DFT results

Within DFT (PBEsol), CoFe in Pm-3m (-1% uniaxial strain along [111]) is found to have a lattice parameter a of 2.792 angstrom, a crystallographic density D_x of 8.757 g/cm³, a mean nearest-neighbor separation of 2.398 angstrom, a shortest center-to-vertex distance in the Co coordination polyhedron of 2.398 angstrom, a distance from cobalt to the furthest atom in its first coordination sphere of 2.425 angstrom and an average Poisson strain of 0.222 %. In experiments on unstrained CoFe (wairauite, Pm-3m), a = 2.86 Å and the density is 8.23 g/cm³ (calculated from X-ray cell). cubic Y4Sb2Te3 in No. 215 was studied in DFT (r2SCAN), where its lattice parameter a equals 7.180 angstrom, its crystallographic density D_x equals 4.405 g/cm³ and its mean nearest-neighbor separation equals 3.021 angstrom. hexagonal AgCuAl6 in No. 187 (under 2.5 GPa) was studied in DFT (PBEsol), where its lattice parameter a equals 4.373 angstrom, its lattice constant c equals 7.842 angstrom, its crystallographic density D_x equals 4.263 g/cm³, its mean nearest-neighbor separation equals 2.528 angstrom and its mean distance d_avg of the 5 nearest atoms from the Ag site equals 2.562 angstrom. Within PBE+U, cubic K2InFeF6 in No. 225 is found to have a lattice parameter a of 9.038 angstrom. Ba2CuO2Cl in R-3m was studied in DFT (PBEsol), where its lattice parameter a equals 4.232 angstrom, its lattice constant c equals 28.12 angstrom, its crystallographic density D_x equals 4.633 g/cm³, its mean nearest-neighbor separation equals 2.290 angstrom, its shortest center-to-vertex distance in the Cl coordination polyhedron equals 3.287 angstrom and its distance from chlorine to the furthest atom in its first coordination sphere equals 3.287 angstrom. As measured, it has a = 4.264, c = 28.57 Å (X-ray diffraction). Within DFT (PBE), Cd3Zn3C2Te2 in Cmm2 (+3.6% biaxial strain in the (001) plane) is found to have a lattice parameter a of 7.495 angstrom, a length of lattice vector b of 8.626 angstrom, a lattice constant c of 6.680 angstrom, a crystallographic density D_x of 6.250 g/cm³, a mean nearest-neighbor separation of 2.353 angstrom and a shortest center-to-vertex distance in the Te coordination polyhedron of 2.849 angstrom. Within rev-vdW-DF2, tetragonal SnCdO2 in No. 99 (under 4 GPa) is found to have a lattice parameter a of 4.007 angstrom, a lattice constant c of 15.20 angstrom, a crystallographic density D_x of 7.159 g/cm³, a mean nearest-neighbor separation of 2.232 angstrom and a mean distance d_avg of the 4 nearest atoms from the Cd site of 2.222 angstrom. Within DFT (PBE), trigonal LiCuSn2 in No. 164 is found to have a lattice parameter a of 4.236 angstrom, a lattice constant c of 5.506 angstrom, a crystallographic density D_x of 5.975 g/cm³ and a mean nearest-neighbor separation of 2.700 angstrom. AgCuZn2 in P4/mmm (+4.5% uniaxial strain along [110]) was studied in DFT (PBE), where its lattice parameter a equals 3.107 angstrom, its lattice constant c equals 6.129 angstrom, its crystallographic density D_x equals 8.484 g/cm³, its mean nearest-neighbor separation equals 2.610 angstrom, its shortest center-to-vertex distance in the Zn coordination polyhedron equals 2.564 angstrom and its distance from zinc to the furthest atom in its first coordination sphere equals 3.107 angstrom. Within DFT (PBEsol), monoclinic MnFe2Ni in No. 12 (remark: doubtful) is found to have a lattice parameter a of 8.159 angstrom, a length of lattice vector b of 2.429 angstrom, a lattice constant c of 4.245 angstrom, a crystallographic density D_x of 9.025 g/cm³, a mean nearest-neighbor separation of 2.428 angstrom and a cell angle beta (conventional cell) of 99.75 deg. A sheet of MoS3 (+0.75% uniaxial strain along a shortest lattice vector) was studied in DFT (PBE), where its lattice parameter a equals 4.464 angstrom, its mean nearest-neighbor separation equals 2.196 angstrom, its shortest center-to-vertex distance in the S coordination polyhedron equals 2.114 angstrom and its distance from sulfur to the furthest atom in its first coordination sphere equals 2.855 angstrom. orthorhombic Pb3ZrTi2O9 in No. 25 (biaxially strained by +2% in the (001) plane) was studied in DFT (r2SCAN), where its lattice parameter a equals 4.062 angstrom, its length of lattice vector b equals 12.08 angstrom, its lattice constant c equals 4.178 angstrom, its crystallographic density D_x equals 7.719 g/cm³, its mean nearest-neighbor separation equals 2.037 angstrom and its shortest center-to-vertex distance in the O coordination polyhedron equals 1.766 angstrom. rhombohedral MgScAlO4 in No. 160 was studied in DFT (PBEsol), where its lattice parameter a equals 3.242 angstrom, its lattice constant c equals 24.84 angstrom, its crystallographic density D_x equals 3.531 g/cm³, its mean nearest-neighbor separation equals 1.929 angstrom, its shortest center-to-vertex distance in the Mg coordination polyhedron equals 1.949 angstrom and its distance from magnesium to the furthest atom in its first coordination sphere equals 1.979 angstrom. Within PBE+U, orthorhombic SrCo2Nb2O9 in No. 36 is found to have a lattice parameter a of 23.74 angstrom, a length of lattice vector b of 5.610 angstrom and a lattice constant c of 5.549 angstrom. γ-titanium monohydride in No. 131 (biaxially strained by -2.4% in the (001) plane) was studied in DFT (r2SCAN), where its lattice parameter a equals 2.879 angstrom, its lattice constant c equals 4.659 angstrom, its crystallographic density D_x equals 4.203 g/cm³, its mean nearest-neighbor separation equals 1.852 angstrom, its shortest center-to-vertex distance in the Ti coordination polyhedron equals 1.852 angstrom and its distance from titanium to the furthest atom in its first coordination sphere equals 1.852 angstrom. Within DFT (PBEsol), monoclinic MnRuP2 in No. 11 (biaxially strained by -4.5% in the (100) plane) is found to have a lattice parameter a of 5.657 angstrom, a length of lattice vector b of 2.821 angstrom, a lattice constant c of 5.757 angstrom, a crystallographic density D_x of 7.880 g/cm³, a mean nearest-neighbor separation of 2.260 angstrom and a shortest center-to-vertex distance in the Mn coordination polyhedron of 2.236 angstrom. Within rVV10, tetragonal Ni11Ge2Te4 in No. 99 (under 4 GPa) is found to have a lattice parameter a of 3.706 angstrom, a lattice constant c of 18.84 angstrom, a crystallographic density D_x of 8.348 g/cm³, a mean nearest-neighbor separation of 2.514 angstrom, a shortest center-to-vertex distance in the Ni coordination polyhedron of 2.502 angstrom and a distance from nickel to the furthest atom in its first coordination sphere of 2.671 angstrom. rhombohedral Sc4In2AlN7 in No. 160 was studied in DFT (PBE), where its lattice parameter a equals 3.203 angstrom, its lattice constant c equals 54.52 angstrom, its crystallographic density D_x equals 5.496 g/cm³, its mean nearest-neighbor separation equals 2.236 angstrom, its shortest center-to-vertex distance in the Al coordination polyhedron equals 2.150 angstrom and its distance from aluminum to the furthest atom in its first coordination sphere equals 2.168 angstrom. rhombohedral V2CO in No. 166 (biaxially strained by -1% in the (0001) plane) was studied in DFT (PBEsol), where its lattice parameter a equals 2.904 angstrom, its lattice constant c equals 14.73 angstrom, its crystallographic density D_x equals 6.018 g/cm³, its mean nearest-neighbor separation equals 2.029 angstrom, its shortest center-to-vertex distance in the C coordination polyhedron equals 1.976 angstrom and its distance from carbon to the furthest atom in its first coordination sphere equals 1.976 angstrom. tetragonal ThPt2Si2 in No. 129 (biaxially strained by -1% in the (001) plane) was studied in DFT (r2SCAN), where its lattice parameter a equals 4.233 angstrom, its lattice constant c equals 9.910 angstrom, its crystallographic density D_x equals 12.69 g/cm³, its mean nearest-neighbor separation equals 2.602 angstrom, its shortest center-to-vertex distance in the Th coordination polyhedron equals 3.210 angstrom and its distance from thorium to the furthest atom in its first coordination sphere equals 3.785 angstrom. As measured, unstrained ThPt2Si2 (P4/nmm) has a = 4.255, c = 9.784 Å (diffraction). Within DFT (PBE), orthorhombic BaSrCuO3 in No. 44 (biaxially strained by +2% in the (001) plane) is found to have a lattice parameter a of 3.789 angstrom, a length of lattice vector b of 4.179 angstrom, a lattice constant c of 12.77 angstrom, a crystallographic density D_x of 5.527 g/cm³, a mean nearest-neighbor separation of 2.176 angstrom and a shortest center-to-vertex distance in the O coordination polyhedron of 1.911 angstrom. trigonal CaGaAl2As in No. 156 (uniaxial [0001] strain of -1%) was studied in DFT (PBE), where its lattice parameter a equals 4.239 angstrom, its lattice constant c equals 7.167 angstrom, its crystallographic density D_x equals 3.554 g/cm³, its mean nearest-neighbor separation equals 2.652 angstrom, its shortest center-to-vertex distance in the Ca coordination polyhedron equals 3.011 angstrom and its distance from calcium to the furthest atom in its first coordination sphere equals 3.098 angstrom. Within DFT (PBEsol), rhombohedral Co4GeSi3 in No. 146 (uniaxial [0001] strain of +0.5%) is found to have a lattice parameter a of 6.262 angstrom, a lattice constant c of 7.771 angstrom, a crystallographic density D_x of 7.412 g/cm³, a mean nearest-neighbor separation of 2.320 angstrom, a shortest center-to-vertex distance in the Ge coordination polyhedron of 2.362 angstrom and a distance from germanium to the furthest atom in its first coordination sphere of 2.762 angstrom. Within DFT (PBEsol), orthorhombic Ag2CuSn in No. 31 (biaxially strained by -0.8% in the (100) plane) is found to have a lattice parameter a of 4.647 angstrom, a length of lattice vector b of 4.936 angstrom, a lattice constant c of 5.811 angstrom, a crystallographic density D_x of 9.916 g/cm³, a mean nearest-neighbor separation of 2.799 angstrom and a shortest center-to-vertex distance in the Cu coordination polyhedron of 2.831 angstrom. hexagonal WHfS2Te2 in No. 187 (biaxially strained by -3% in the (0001) plane) was studied in rev-vdW-DF2, where its lattice parameter a equals 3.420 angstrom, its lattice constant c equals 13.30 angstrom, its crystallographic density D_x equals 8.399 g/cm³, its mean nearest-neighbor separation equals 2.635 angstrom, its shortest center-to-vertex distance in the Hf coordination polyhedron equals 2.537 angstrom and its distance from hafnium to the furthest atom in its first coordination sphere equals 2.537 angstrom. Within DFT (r2SCAN), monoclinic Ge2Sb2Te5 (GST) in No. 8 (uniaxial [001] strain of -3%) is found to have a lattice parameter a of 13.37 angstrom, a length of lattice vector b of 6.085 angstrom, a lattice constant c of 9.289 angstrom, a crystallographic density D_x of 6.053 g/cm³, a mean nearest-neighbor separation of 2.801 angstrom and a shortest center-to-vertex distance in the Te coordination polyhedron of 2.722 angstrom. In experiments on unstrained Ge2Sb2Te5 (phase not stated), the density is 6.15 g/cm³ (approximate). D03 TaW3 was studied in DFT (PBEsol), where its lattice parameter a equals 6.361 angstrom, its crystallographic density D_x equals 18.90 g/cm³ and its mean nearest-neighbor separation equals 2.755 angstrom. Within DFT (PBEsol), WC-type molybdenum mononitride (uniaxial [1-100] strain of +2%) is found to have a lattice parameter a of 2.886 angstrom, a lattice constant c of 2.813 angstrom, a crystallographic density D_x of 9.106 g/cm³, a mean nearest-neighbor separation of 2.167 angstrom, a shortest center-to-vertex distance in the Mo coordination polyhedron of 2.167 angstrom and a distance from molybdenum to the furthest atom in its first coordination sphere of 2.185 angstrom. In the lab, unstrained MoN (WC type, P-6m2) shows a = 2.86, c = 2.804 Å. In the lab, unstrained MoN (hexagonal) shows a density of 9.18 g/cm³ (theoretical density). Within DFT (PBEsol), tetragonal AgSbNb2O7 in No. 119 (under 2.5 GPa) is found to have a lattice parameter a of 3.842 angstrom, a lattice constant c of 20.75 angstrom, a crystallographic density D_x of 5.718 g/cm³, a mean nearest-neighbor separation of 2.010 angstrom and a mean distance d_avg of the 12 nearest atoms from the Sb site of 2.647 angstrom. rhombohedral Pb2STe in No. 166 was studied in DFT (PBEsol), where its lattice parameter a equals 4.359 angstrom, its lattice constant c equals 21.32 angstrom, its crystallographic density D_x equals 8.151 g/cm³, its mean nearest-neighbor separation equals 3.031 angstrom, its shortest center-to-vertex distance in the Te coordination polyhedron equals 3.191 angstrom and its distance from tellurium to the furthest atom in its first coordination sphere equals 3.191 angstrom. trigonal PtSeTe in No. 156 was studied in r2SCAN+D3(BJ), where its lattice parameter a equals 3.903 angstrom, its lattice constant c equals 5.098 angstrom, its crystallographic density D_x equals 9.914 g/cm³, its mean nearest-neighbor separation equals 2.604 angstrom, its shortest center-to-vertex distance in the Se coordination polyhedron equals 2.583 angstrom and its distance from selenium to the furthest atom in its first coordination sphere equals 2.583 angstrom. Within DFT (PBEsol), rhombohedral Sc2InAl2N5 in No. 166 (biaxially strained by +3% in the (0001) plane) is found to have a lattice parameter a of 3.169 angstrom, a lattice constant c of 37.29 angstrom, a crystallographic density D_x of 5.049 g/cm³, a mean nearest-neighbor separation of 2.185 angstrom, a shortest center-to-vertex distance in the In coordination polyhedron of 2.318 angstrom and a distance from indium to the furthest atom in its first coordination sphere of 2.318 angstrom.